HfZr2TiO8 (C222, #21), (001)-plane biaxial strain: -1%
functional: DFT (PBEsol)
longest distance from Ti to its first shell of neighbours: 2.006 Å
strain normal to the (001) plane: 1.230 %

Ag5CuSn2 (Pmm2)
functional: vdW-DF-cx
calculated band gap: 0.00 eV

2H-WS2
functional: DFT-LDA
volume: 16.9 Å³/atom
experiment: volume = 17.68 Å³/atom (diffraction)

Mg2Zn2S3Se (P3m1, #156)
functional: DFT (PBE)
remark: without LO-TO splitting
highest zone-center phonon: 369 cm-1

GaAs, uniaxial [110] strain of +1.5%
functional: HSE06 hybrid DFT
calculated band gap: 0.89 eV
experiment: unstrained GaAs (zincblende, F-43m): band gap = 1.43 eV

ordered Ta0.5Nb0.5N (C2, #5), (010)-plane biaxial strain: -1%
functional: DFT (PBE)
volume: 11.4 Å³/atom

CsLiSnN2 (P-4m2)
functional: PBEsol+D3(BJ)
volume: 18.4 Å³/atom

NbRuSi (F-43m, #216)
functional: MACE-MPA-0 (machine-learned potential)
lowest optical phonon at the zone centre (negative if imaginary): 233.8 cm⁻¹

PbGe3Se2Te2 (C2/m)
functional: DFT (PBEsol)
formation energy: -0.21 eV/atom

AlNbAs2Br2 (P2/m, #10)
functional: PBE+D3(BJ)
calculated band gap: 0.00 eV

SnS2, sheet
functional: CHGNet 0.3.0 (machine-learned potential)
lowest optical phonon at the zone centre (negative if imaginary): 160.4 cm⁻¹

YAlN2 (P4/mmm, #123), at p = 3 GPa
functional: PET-OMAD-S (machine-learned potential)
shear modulus (Hill average): 139.7 GPa
Young's modulus (Hill average): 337.3 GPa
elastic constant C11: 385.6 GPa
elastic constant C12: 87.15 GPa
elastic constant C13: 100.0 GPa
elastic constant C33: 383.8 GPa

TiN
functional: MS2
density of states within about 0.2 eV of the Fermi level: 0.390 states/eV per atom
mean Fermi velocity: 7.616 10⁵ m/s

AuGaSeTe (I212121, #24)
functional: PBEsol+D3
formation energy: -0.11 eV/atom

InGa4Al3Sb8 (R3m, #160)
functional: PET-MAD-S 1.6 (machine-learned potential)
lowest optical phonon at the zone centre (negative if imaginary): 22.09 cm⁻¹

CoBr2, isolated sheet
functional: PBE+U
magnetic moment: 1.00 μB/atom

B20 CoGe (P213), at 6 GPa
functional: HSE06 hybrid DFT
calculated band gap: 0.00 eV
experiment: CoGe (P213) at ambient pressure: band gap = 0 eV (metallic, no gap)

Nb2O5 (Pmmn, #59)
functional: r²SCAN+rVV10
calculated smallest direct gap: 3.349 eV
experiment: Nb2O5 (orthorhombic T-phase, Pbam): band gap = 3.42 eV (powder, UV-vis spectroscopy)

YLuO3 (P63/mmc)
functional: PET-MAD-S 1.6 (machine-learned potential)
volume: 14.6 Å³/atom

Hg4S2SeTe (R3m, #160)
functional: Stillinger-Weber (force field)
remark: without LO-TO splitting
highest zone-center phonon: 336 cm-1

spinel ZnFe2O4 (Fd-3m), spins ferromagnetic
functional: PBE+U
remark: doubtful
largest spin moment on one atom: 4.154 μB
experiment: ZnFe2O4 (Fd-3m): ordered moment = 4 μB (for Fe, 4.2 K)

ordered Sn0.5Si0.5O2 (C2/c, #15)
functional: MACE-MPA-0+D3(BJ) (machine-learned potential)
remark: without LO-TO splitting
highest zone-center phonon: 1129 cm-1

ordered Si0.5Ge0.5 (Cm, #8), uniaxial [100] strain of -1.5%
functional: PET-OMat-S (machine-learned potential)
volume: 21.8 Å³/atom

PtRuNi2Si4 (Pm)
functional: DFT (PBEsol)
volume: 12.9 Å³/atom

YCo6Ge6 (P6/mmm, #191)
functional: r2SCAN meta-GGA
volume: 13.2 Å³/atom

NbMoGe2Si2 (Pm, #6), (001)-plane biaxial strain: -0.75%
functional: r2SCAN meta-GGA
volume: 15.3 Å³/atom

alpha-LiAlO2 (R-3m, #166), uniaxial [0001] strain of -1.5%
functional: r2SCAN meta-GGA
energy relative to the unstrained cell: 1.540 meV/atom
uniaxial stress, positive in tension: -4.155 GPa

rock-salt PbSe, uniaxial [110] strain of +3%
functional: r²SCAN+rVV10
remark: without LO-TO splitting
highest zone-center phonon: 46 cm-1
experiment: unstrained PbSe (NaCl type, Fm-3m): zone-centre TO phonon = 44 cm⁻¹ (77 K)

hexagonal Ni2In (P63/mmc), at 2 GPa
functional: DFT (PBEsol)
calculated band gap: 0.00 eV

HfZrO4 (R-3m), at 2 GPa
functional: DFT (PBEsol)
change in volume: -0.748 %

Cs4InVP4 (I222)
functional: r²SCAN0
remark: doubtful: the step to a band edge, which was taken from another method's bands, may not hold here
calculated smallest direct gap: 2.269 eV

HfCu (Pm-3m)
functional: PW91
calculated band gap: 0.00 eV